Simulation summary

According to BLYP, Zr2GeSiS2 in P-4m2 has a theoretical energy gap of 0.0 eV.

According to mBJ, KLiNb2O6 in R32 has a theoretical energy gap of 2.7 eV.

At the DFT-r2SCAN level, Ni2ZnCu in Fm-3m shows a theoretical energy gap of 0.0 eV.

According to DFT-PBEsol, a sheet of V2NiS5 (on the lattice of Ta2NiS5) (remark: doubtful: the gap is so narrow that the bands may be crossed or inverted) has a theoretical energy gap of 0.1 eV.

According to PBE0, RbKCl$_{2}$ in P4/mmm, No. 123 (-1.6% [001] uniaxial strain) has a theoretical energy gap of 6.8 eV.

At the optB86b-vdW level, magnesium orthotitanate (Mg$_{2}$TiO$_{4}$) in P$\bar{3}$m1, No. 164 (in the unit cell of Mg$_{2}$SiO$_{4}$) shows a theoretical energy gap of 4.6 eV.

According to HSE03, GeBi$_{2}$Te$_{4}$ in R3m, No. 160 (remark: doubtful: the step to a band edge, which was taken from another method's bands, may not hold here) has a theoretical energy gap of 0.4 eV. Experiment gives GeBi2Te4 (alloy, R-3m) a band gap of 0.18 eV (10 K, photon-energy-dependent ARPES).

According to DFT-HSE06, Ga$_{2}$AlN$_{3}$ in Immm, No. 71 has a theoretical energy gap of 2.7 eV. As measured, Ga2AlN3 (alloy, P63mc) has a band gap of 4.09 eV (film, photoluminescence peak).

At the DFT-r2SCAN level, α-cesium tin triiodide in Pm$\bar{3}$m, No. 221 (-1% [001] uniaxial strain) shows a theoretical energy gap of 0.4 eV.

At the DFT-PBE level, kyanite (Al$_{2}$SiO$_{5}$) (+2% [001] uniaxial strain) shows a theoretical energy gap of 5.3 eV. Experiment gives unstrained Al2SiO5 (kyanite, P-1) a band gap of 9.4 eV (300 K, normal-incidence specular reflectance).

At the PBE0@PBE level, a nanosheet of SnGeO$_{2}$ shows a theoretical energy gap of 3.5 eV.

According to DFT (LDA), W2MoO9 in P4/mmm (at 2 GPa) has a theoretical energy gap of 0.0 eV.

According to HSE06@PBE, ε-InSe in P-6m2 has a theoretical energy gap of 0.9 eV. When it is measured, the band gap is 1.31 eV (4 K, near-band-edge photoluminescence peak).

At the PBE0@PBE level, CdZnSn2O6 in R3 shows a theoretical energy gap of 3.6 eV.

At the HSE06@PBE level, wurtzite lithium chloride ((0001) biaxial strain, ε = -1.6%) shows a theoretical energy gap of 7.4 eV. Experiment gives unstrained LiCl (Fm-3m) a band gap of 9.4 eV.

At the PBE+D3(BJ) level, Bi$_{2}$Sb$_{2}$Se$_{3}$Te$_{3}$ in Cm, No. 8 (remark: doubtful: the gap is so narrow that the bands may be crossed or inverted) shows a theoretical energy gap of 0.1 eV.